DFT results

HSE06 hybrid DFT gives a (10-11)-oriented surface of In1 O1 Sc1 (R-3m) (11.8 Å film) a calculated band gap of 0.00 eV.

HSE06 hybrid DFT gives a nanosheet of Cd1 S3 Sn2 (Imm2) (2 layers) a calculated band gap of 1.10 eV.

r²SCAN+D3(BJ)-ATM gives a (100)-oriented surface of Cs1 H4 K1 Pd1 (I-4m2) (9.1 Å film) a calculated band gap of 2.95 eV.

HSE06 hybrid DFT predicts that the (001) surface of Pt2Cu5 (C2/c) (17.0 Å film) has a calculated band gap of 0.00 eV.

HSE06 hybrid DFT predicts that a (001)-oriented surface of Au2 Ti1 Zn2 (Cmcm) (6.5 Å film) has a calculated band gap of 0.00 eV.

r²SCAN+D3(BJ)-ATM gives a (0001)-oriented surface of Ag3 In3 Zn1 (P6_3/mmc) (4.5 Å film) a calculated band gap of 0.00 eV.

HSE06 hybrid DFT predicts that F2 Np1 O2 (R-3m) has a calculated band gap of 3.59 eV.

In experiments on bulk Cu1 In1 S2 (chalcopyrite, I-42d), the band gap is 1.55 eV (single crystal, optical absorption). r2SCAN meta-GGA predicts that a (11-20)-oriented surface of Cu1 In1 S2 (R3m) (7.8 Å film) has a calculated band gap of 0.55 eV.

HSE06 hybrid DFT predicts that Y2PtIn (P4/mmm) has a calculated band gap of 0.00 eV.

r2SCAN meta-GGA gives the (11-20) surface of CsEuS2 (R-3m) (8.3 Å film) a calculated band gap of 0.36 eV.

HSE06 hybrid DFT gives a (100)-oriented surface of As1 Cd1 Cs1 (P4/nmm) (11.5 Å film) a calculated band gap of 0.77 eV.

DFT (PBEsol) gives a (10-10)-oriented surface of Pd1 Se2 Zr6 (P-62m) (19.3 Å film) a calculated band gap of 0.00 eV.

HSEsol gives CoAuSn4 (R-3m) a calculated band gap of 0.00 eV.

HSE06 hybrid DFT gives Ga6 Mn5 (Immm) a calculated band gap of 0.00 eV.

WC predicts that a thin (11-20)-oriented layer of Al1 B2 (about 8 Å thick, with Cd for the outermost Al) has a calculated band gap of 0.00 eV.

Experiment gives Ga0.5In0.5As (alloy, F-43m) a band gap of 0.72 eV (polycrystal, 300 K, direct, n = 5e16 to 2.5e18 cm-3, photoconductivity). HISS gives a (100)-oriented surface of As2 Ga1 In1 (P-4m2) (14.5 Å film) a calculated band gap of 1.44 eV.

DFT (PBEsol) gives Mo4 Os4 Ta5 V3 (P-43m) a calculated band gap of 0.00 eV.

r²SCAN+D3(BJ)+SOC gives Au1 Ru2 Y3 (P4/mmm) a calculated band gap of 0.00 eV.

DFT (PBEsol) gives Ge3 S6 Se1 Sn1 Te1 (R3m) a calculated band gap of 0.00 eV.

DFT (PBEsol) predicts that a (11-20)-oriented surface of As2 Pt1 Rb4 (R-3m) (14.5 Å film) has a calculated band gap of 0.00 eV.

MS-PBEl gives a (110)-oriented surface of Mg1 Nb1 Pt2 (P4/mmm) (4.0 Å film) a calculated band gap of 0.00 eV.

r2SCAN meta-GGA gives a (010)-oriented surface of Ba1 N6 (P2_1/m) (10.8 Å film) a calculated band gap of 4.20 eV.

In experiments on bulk In (I4/mmm), the band gap is 0 eV (a metal, no gap). HSE06 hybrid DFT predicts that a (001)-oriented surface of In (P4_132) (6.0 Å film) has a calculated band gap of 0.00 eV.

MS-PBEl predicts that Au3 Ba4 (C2/m) has a calculated band gap of 0.00 eV.

HSE06 hybrid DFT gives As1 Hf1 Rh1 (P-62m) a calculated band gap of 0.00 eV.

DFT (PBEsol) predicts that F6 Pd1 Ru1 (R-3) has a calculated band gap of 0.00 eV.

DFT-LDA predicts that Ca2 Ru1 Zn6 (P-3m1) has a calculated band gap of 0.00 eV.

r2SCAN meta-GGA gives a (101) film of Ti2Ni (about 14 Å thick ({310} on the underlying cubic axes), with Sc for the outermost Ti) a calculated band gap of 0.00 eV.

HSE06 hybrid DFT predicts that a (100)-oriented surface of Co1 Fe1 Rh2 (I-4m2) (7.3 Å film) has a calculated band gap of 0.00 eV.

r2SCAN meta-GGA predicts that a thin (100)-oriented layer of As1 Pd1 Y1 (about 14 Å thick (on the ordered crystal's own axes)) has a calculated band gap of 0.00 eV.

HSE06 hybrid DFT gives Ba4 Ge1 P4 Sn1 (P2_1) a calculated band gap of 0.94 eV.

HSE06 hybrid DFT predicts that a (11-20)-oriented surface of Bi1 P1 Ti2 (P6_3/mmc) (3.6 Å film) has a calculated band gap of 0.00 eV.